DFT results

* WGe2 [I4/mmm], (001) slab, 16.4 Å thick film: PBE DOS near EF (about ±0.2 eV) 0.622 states/eV per atom
* ZrS2 [P21/c], (010) slab, 9.5 Å thick film: PBE0@PBE IP 4.97 eV [experimental value: ZrS2 (P-3m1): ionisation energy = 6.9 eV (single crystal, (001) face, photoemission threshold)]
* YSc3InN5 [Imm2], (010) slab, 6.9 Å thick film: PBEsol surface energy per unit area 1.12 J/m2
* ordered SrSe0.75S0.25 [Pm-3m]: r2SCAN calculated band gap 2.71 eV